DFT results

DFT-r2SCAN predicts that α-B has a volume of 7.2 Å³/atom. In the lab, B (R-3m) shows a volume of 7.32 Å³/atom (diffraction).
r²SCAN+rVV10 gives HgCd₂Te₃ (Cc) a volume of 34.6 Å³/atom.
DFT-r2SCAN predicts that TiV₂O₇ (Pa3̄) has a volume of 15.7 Å³/atom.
DFT-r2SCAN gives Ti₆CN₂ (P4₂/mnm) a volume of 12.5 Å³/atom.